Calculated properties

When Mn<sub>4</sub>Ni<sub>3</sub>Co in Im-3m is calculated with PET-OMat-S (machine-learned potential), the volume is 12.2 Å³/atom. We ran r²SCAN on CuRh<sub>3</sub>Sc<sub>4</sub> (110) in P4/mmm (d<sub>slab</sub> = 9.0 Å) and found that its average nearest-neighbor distance is 2.685 Å, its film thickness (nucleus to nucleus) is 6.914 Å and its minimum nearest-neighbour distance is 2.625 Å. When MnUBa<sub>2</sub>O<sub>6</sub> in Fm-3m is calculated with ωB97X, the theoretical energy separation between the highest filled and lowest empty states is 6.769 eV and the maximum local spin moment is 4.475 μ_B. We ran r2SCAN+rVV10 on a germanium substitutional on carbon (Ge<sub>C</sub>) in CV<sub>2</sub> in P-3m1 (substitution level 1/9) and found that its mean density of states in a window of roughly ±0.4 eV centred on E<sub>F</sub> is 0.607 states/eV per atom. When a neutral La-on-Al antisite in La2Ru2Al in Immm (35-atom cell, from the pure elements) is calculated with PET-OMAD-S (machine-learned potential), the formation energy E<sub>f</sub> is 0.37 eV. When an ultrathin sheet of ordered WSe<sub>0.5</sub>Te<sub>1.5</sub> in Pmc2<sub>1</sub> (thickness of 2 layers) is calculated with HSE12s, the theoretical band-gap energy is 1.20 eV. We ran r²SCAN on MoVN (100) in P4/nmm (d<sub>slab</sub> = 7.2 Å) (remark: doubtful) and found that its work function is 4.05 eV. We ran PBEsol on PtBaTeO<sub>6</sub> (11-20) in P312 (d<sub>slab</sub> = 10.5 Å) (remark: doubtful: the cells may differ in a second way, such as a distortion that only some of them made, so their differences needn't come from the stated change) and found that its valence band maximum below the vacuum level is 5.46 eV. We ran HSE06 on a phosphorus substitutional on nitrogen (PN) in WZrN in P4/nmm (substitution level 1/8) and found that its mean density of states in a window of roughly ±0.4 eV centred on E<sub>F</sub> is 0.576 states/eV per atom. When AlNi<sub>2</sub>Nb (11-20) in P6<sub>3</sub>/mmc (d<sub>slab</sub> = 10.0 Å) is calculated with PBEsol, the theoretical band-gap energy is 0.00 eV. Experimentally, bulk AlNi2Nb (Fm-3m) has a band gap of 0 eV (a metal, no gap). When PdPt<sub>4</sub>MnAs in P4/mmm is calculated with r²SCAN, the mean density of states in a window of roughly ±0.4 eV centred on E<sub>F</sub> is 0.371 states/eV per atom, the spin polarisation of the electronic states near the Fermi level is 22.55 % and the maximum local spin moment is 4.285 μ_B. We ran r2SCAN+rVV10 on GaCuOS in P2<sub>1</sub>/c and found that its volume is 16.4 Å³/atom. When a neutral Ni-on-Ru antisite in RuNi3Si4 in R3 (32-atom cell, from the pure elements) is calculated with r²SCAN, the formation energy E<sub>f</sub> is 1.01 eV. We ran r²SCAN on a zinc substitutional on magnesium (ZnMg) (next to 2 Ag, 6 Au and 6 Mg) in Ag<sub>2</sub>Au<sub>2</sub>Mg<sub>3</sub> in C2/m (substitution level 1/12) and found that its mean density of states in a window of roughly ±0.4 eV centred on E<sub>F</sub> is 0.256 states/eV per atom. When a (010)-oriented slab of Ru<sub>2</sub>LaB<sub>2</sub> (approximately 9 Å thick, with Y on the outermost La sites) is calculated with PBEsol+DMFT, the maximum dynamically screened moment of a d shell in the paramagnetic state is 0.134 μ_B, the largest instantaneous d-shell magnetic moment is 1.515 μ_B and the mass enhancement factor is 1.127. We ran PBEsol on MnCuCs<sub>2</sub>I<sub>5</sub>Cl in Fmm2 (remark: doubtful: the cell and its end members may not have kept one structure) and found that its mixing enthalpy with respect to I4/mmm Cs<sub>2</sub>CuMnCl<sub>6</sub> and I4/mmm Cs<sub>2</sub>CuMnI<sub>6</sub> is 2.793 meV per atom.